Computed values

Calculations on the (11-20) face of ordered Sn0.25Si0.25Ge0.5 in P3m1 (H-terminated 4.1 Å slab) with PET-OMAD-S (machine-learned potential) yield a γ (relative to bulk and molecular H2) of 0.258 J/m².
With optB88-vdW, we obtain for Cs2MgTiBr6 in P-3m1 a calculated band-gap energy of 0.00 eV.
Calculations on the (0001) surface of beta-Si3N4 in P63/m (4.4 Å film) with GLLB-SC yield a calculated E_g^dir of 3.328 eV. Experiment gives bulk Si3N4 (cubic spinel, Fd-3m) a band gap of 4.8 eV (powder, soft X-ray absorption and emission spectroscopy).
With PET-OMat-S (machine-learned potential), we obtain for In3AsSb2 in Imm2 a ΔH_f of -0.15 eV/atom.
With GGA-PBEsol, we obtain for a fluorine-on-oxygen substitution (F_O) in RhO2 (rhodium(IV) oxide) in P42/mnm (on 1 of 16 sublattice sites) (remark: doubtful: it includes the strain energy of another functional's geometry) a substitutional energy of -0.54 eV.
With r²SCAN, we obtain for the (100) face of SrAuSi3 in I4mm (slab thickness = 6.6 Å) an E_vac − E_F of 3.98 eV.
With PBEsol+D3, we obtain for a neutral O vacancy (next to 3 Al and 1 Cu) in AuCuAl2O4 in P-6m2 (32-atom cell, from the pure elements) an energy of formation of 5.86 eV.
With PBE+D3(BJ), we obtain for otavite (cadmium(II) carbonate) in R-3c a direction-averaged hole mass m_h (harmonic mean) of 1.648 m_0.
Calculations on TaMoS4 in C2/m with PBE+D3(BJ) yield a lattice constant a of 24.48 angstrom, a b-axis length of 3.232 angstrom, a cell length c of 5.605 angstrom, a volumetric mass density of 6.230 g/cm³, an average nearest-neighbor distance of 2.421 angstrom and a lattice angle β of the conventional cell of 103.1 degrees.
Calculations on a neutral H interstitial in Ti in Fm-3m (27-atom cell, from the pure elements) with PET-OMAD-S (machine-learned potential) yield an energy of formation of -0.81 eV.
With GGA-PBE, we obtain for the (010) face of ordered Si0.5Ge0.5 in Imm2 (H-terminated 12.9 Å slab) a conduction band minimum below the vacuum level of 3.83 eV.
Calculations on a neutral molybdenum vacancy defect (Vac_Mo) in MoB4 (molybdenum tetraboride) in Immm (25-atom supercell) with r²SCAN yield an electronic density of states near the Fermi level (within about 0.4 eV) of 0.184 states/eV per atom.
Calculations on the (0001) face of InAlTe3 in R-3 (slab thickness = 13.0 Å) with PBE+D3(BJ) (remark: doubtful: it includes the strain energy of another functional's geometry) yield a surface energy of 0.20 J/m².
With GGA-PBE, we obtain for the (101) face of RhPt in P4/mmm (slab thickness = 20.3 Å) an E_vac − E_F of 5.41 eV.
With rev-vdW-DF2, we obtain for PbBi2Se4 in R-3m a direction-averaged hole mass m_h (harmonic mean) of 0.178 m_0.
Calculations on IrPd2NiGe2 in P-4m2 with GGA-PBE yield an electronic density of states near the Fermi level (within about 0.2 eV) of 0.374 states/eV per atom.